Calculated properties

| compound | space group | system | method | remark | result | observed |
|---|---|---|---|---|---|---|
| orthorhombic intermetallic Zr2Ni2Sn | Cmmm, no. 65 | +1.5% isotropic strain within the (010) plane | r2SCAN+SOC | - | density of states within about 0.2 eV of the Fermi level 0.614 states/eV per atom; energy relative to the unstrained cell 5.571 meV/atom; mean in-plane stress, positive in tension 3.318 GPa | - |
| monoclinic tantalum carbide Ta6C5 | C2/m, no. 12 | - | SevenNet-l3i5 (machine-learned potential) | - | volume 12.2 Å³/atom | - |
| rhombohedral gold cobalt sulfide AuCoS2 | R-3m, no. 166 | - | PET-OMat-S+D3(BJ) (machine-learned potential) | - | elastic Debye temperature 299.0 K | - |
| black P | - | - | LDA | - | volume 17.7 Å³/atom | volume 19.03 Å³/atom (293 K, diffraction) |
| MgLa2SiO6 | I4/m | +1.2% biaxial strain in the (001) plane | r²SCAN | - | energy relative to the unstrained cell 3.454 meV/atom; mean in-plane stress, positive in tension 4.077 GPa | - |
| cubic intermetallic VMnGa2 | F-43m, no. 216 | - | r²SCAN | doubtful: a missing or small moment may come from starting with too little spin, or none | density 7.997 g/cm³; mean distance to the nearest neighbour 2.548 Å; lattice constant a 5.884 Å; mean distance from the Ga site to its 8 nearest neighbours 2.548 Å | - |
| trigonal CGeSi6 | P3m1, no. 156 | +1.5% isotropic strain within the (0001) plane | r2SCAN+rVV10 | - | calculated band gap 0.00 eV | - |
| scheelite-type CaMoO4 | I41/a | - | r²SCAN | - | elastic constant C44 37.72 GPa; Poisson's ratio (Hill average) 0.291; longitudinal speed of sound in a polycrystal 5.735 km/s; transverse speed of sound in a polycrystal 3.112 km/s; elastic Debye temperature 439.4 K | C44 36.9 GPa (tetragonal 4/m, single crystal), Poisson's ratio 0.286 (tetragonal, single crystal, 298 K, Hill average of single-crystal constants, adiabatic, ultrasonic pulse), longitudinal speed of sound 5.634 km/s (293 K, Hill average from single-crystal elastic constants), transverse speed of sound 3.06 km/s (293 K, Hill average from single-crystal elastic constants), Debye temperature 432.8 K (298 K, from elastic constants, Hill average from single-crystal elastic constants, ultrasonic pulse) |
| rhombohedral ordered ScSe0.5S0.5 | R3m, no. 160 | - | TPSS | - | density of states within about 0.2 eV of the Fermi level 0.210 states/eV per atom; mean Fermi velocity 2.791 10⁵ m/s | - |
| BaPdAg2 | R-3m | - | PBEsol | - | energy of formation -0.22 eV/atom | - |
| SrRu3Ga2 | P6/mmm | - | HSE06 | - | net moment 0.60 μB/atom | - |
| tetragonal ordered Sn0.25Ge0.75Se2 | P-4, no. 81 | - | GLLB-SC | - | mean electron mass 0.52 m_e | - |